1. KOs2S6 (space group Fd-3m), at 2 GPa: r2SCAN a 11.81 Å, density ρ 4.940 g/cc, average nearest-neighbor distance 2.440 Å, d$_{min}$(K–first shell) 3.420 Å, maximum first-shell K–neighbour separation r$_{max}$ 3.420 Å, ΔV/V$_0$ -3.775 %
2. Mo$_2$Nb (space group Fmmm): PBE a 3.203 Å, cell length b 4.562 Å, c-axis lattice parameter 13.54 Å, density ρ 9.562 g/cc, average nearest-neighbor distance 2.730 Å
3. colquiriite-type CrSrLiF$_6$: PBE+U a 5.263 Å, c-axis lattice parameter 10.53 Å [measured: a = 5.17, c = 10.34 Å (powder X-ray diffraction)]
4. Sn$_2$ZnMg$_3$O$_8$ (space group R$\bar{3}$m), +0.8% uniaxial strain along [0001]: PBEsol a 6.080 Å, c-axis lattice parameter 14.95 Å, density ρ 5.241 g/cc, average nearest-neighbor distance 2.010 Å, d$_{min}$(O–first shell) 1.978 Å, maximum first-shell O–neighbour separation r$_{max}$ 2.103 Å
5. VTi$_3$O$_8$ (space group Cmmm), -2.4% biaxial strain in the (100) plane: PBEsol a 6.519 Å, cell length b 6.338 Å, c-axis lattice parameter 5.688 Å, density ρ 4.558 g/cc, average nearest-neighbor distance 1.900 Å, d$_{min}$(Ti–first shell) 1.916 Å
6. LuNiCd3 (space group Pm-3m): PBE a 6.717 Å
7. W3MoGeSi7 (space group Imm2): PBEsol a 4.551 Å, cell length b 9.104 Å, c-axis lattice parameter 7.867 Å, density ρ 9.341 g/cc, average nearest-neighbor distance 2.588 Å, d$_{min}$(W–first shell) 2.587 Å
8. WVTi$_3$C$_5$ (space group R3m): PBE a 3.043 Å, c-axis lattice parameter 37.34 Å, density ρ 7.292 g/cc, average nearest-neighbor distance 2.142 Å, d$_{min}$(C–first shell) 2.106 Å, maximum first-shell C–neighbour separation r$_{max}$ 2.176 Å
9. Hf2ZrTi2N5 (space group Cm), -1.2% biaxial strain in the (010) plane: PBE a 9.826 Å, cell length b 4.480 Å, c-axis lattice parameter 6.954 Å, density ρ 9.406 g/cc, average nearest-neighbor distance 2.163 Å, d$_{min}$(N–first shell) 2.134 Å
10. GaAlO3 (space group R-3), at 8 GPa: PBE a 4.882 Å, c-axis lattice parameter 13.23 Å, density ρ 5.279 g/cc, average nearest-neighbor distance 1.878 Å, d$_{min}$(Ga–first shell) 1.915 Å, maximum first-shell Ga–neighbour separation r$_{max}$ 2.102 Å
11. InGaCl2Br2 (space group C2/m): rev-vdW-DF2 a 11.60 Å, cell length b 3.702 Å, c-axis lattice parameter 8.172 Å, density ρ 4.245 g/cc, average nearest-neighbor distance 2.594 Å, angle β between the conventional lattice vectors a and c 112.2 degrees
12. Sn$_2$SiGe$_3$ (space group P3m1): PBEsol a 4.195 Å, c-axis lattice parameter 10.26 Å, density ρ 5.133 g/cc, average nearest-neighbor distance 2.482 Å
13. BiCa$_2$H (space group P$\bar{6}$m2), at 6 GPa: r2SCAN a 4.929 Å, c-axis lattice parameter 5.758 Å, density ρ 3.977 g/cc, average nearest-neighbor distance 2.846 Å, mean distance d$_{avg}$ of the 5 nearest atoms from the Bi site 2.859 Å
14. nickel monosilicide (NiSi) (space group Pmmn): PBE a 3.032 Å, cell length b 3.271 Å, c-axis lattice parameter 4.720 Å, density ρ 6.157 g/cc, average nearest-neighbor distance 2.356 Å, d$_{min}$(Si–first shell) 2.356 Å [measured: a = 3.027 Å (powder XRD, on the paper's own axes); NiSi (B31 (MnP type), Pnma): density 5.86 g/cm³]
15. trigonal Te (space group P3221), -0.75% biaxial strain in the (0001) plane: PBE+D3(BJ) a 4.278 Å, c-axis lattice parameter 6.009 Å, density ρ 6.675 g/cc, average nearest-neighbor distance 2.920 Å, d$_{min}$(Te–first shell) 2.920 Å, maximum first-shell Te–neighbour separation r$_{max}$ 2.920 Å [measured: unstrained Te (A8 (Se type), hexagonal, P3121): a = 4.457, c = 5.927 Å (298 K); unstrained Te (hexagonal (trigonal symmetry), P3121): density 6.24 g/cm³ (298 K)]
16. ordered In$_{0.75}$Al$_{0.25}$N (space group R3m): PBE a 3.447 Å, c-axis lattice parameter 34.08 Å, density ρ 6.072 g/cc, average nearest-neighbor distance 2.069 Å
17. ZrGeSiO$_6$ (space group P2): PBE a 5.359 Å, cell length b 6.167 Å, c-axis lattice parameter 5.690 Å, density ρ 2.856 g/cc, average nearest-neighbor distance 1.708 Å, angle β between the conventional lattice vectors a and c 117.1 degrees
18. bct elemental silicon (space group I4/mmm): LDA a 6.610 Å, c-axis lattice parameter 3.819 Å, density ρ 2.236 g/cc, average nearest-neighbor distance 2.328 Å [measured: Si (cubic, Fd-3m): density 2.33 g/cm³ (298 K)]
19. Co$_6$TiGe$_3$Si$_3$ (space group P3m1), -3% biaxial strain in the (0001) plane: PBE a 4.803 Å, c-axis lattice parameter 7.700 Å, density ρ 7.593 g/cc, average nearest-neighbor distance 2.397 Å, d$_{min}$(Si–first shell) 2.354 Å, maximum first-shell Si–neighbour separation r$_{max}$ 2.556 Å
20. Lu2Sc2Si3 (space group P-6m2), at 8 GPa: PBEsol a 4.360 Å, c-axis lattice parameter 9.430 Å, density ρ 5.605 g/cc, average nearest-neighbor distance 2.541 Å, d$_{min}$(Si–first shell) 2.384 Å, maximum first-shell Si–neighbour separation r$_{max}$ 2.598 Å
21. AlIn$_4$Y$_3$N$_8$ (space group C222), +1.5% uniaxial strain along [100]: PBEsol a 6.738 Å, cell length b 9.166 Å, c-axis lattice parameter 6.660 Å, density ρ 6.984 g/cc, average nearest-neighbor distance 2.241 Å, d$_{min}$(Al–first shell) 2.086 Å
22. Zr$_2$Hf$_2$CN$_2$ (space group R3m): PBEsol a 3.216 Å, c-axis lattice parameter 31.74 Å, density ρ 10.16 g/cc, average nearest-neighbor distance 2.252 Å, d$_{min}$(N–first shell) 2.233 Å, maximum first-shell N–neighbour separation r$_{max}$ 2.315 Å
23. WMoP2Br2 (space group P-6m2): rev-vdW-DF2 a 3.224 Å, c-axis lattice parameter 12.41 Å, density ρ 7.451 g/cc, average nearest-neighbor distance 2.551 Å
24. ZnMgSiO$_4$ (space group I2$_1$2$_1$2$_1$), +0.5% uniaxial strain along [010]: PBEsol a 6.508 Å, cell length b 6.865 Å, c-axis lattice parameter 7.116 Å, density ρ 3.798 g/cc, average nearest-neighbor distance 1.739 Å, d$_{min}$(Si–first shell) 1.644 Å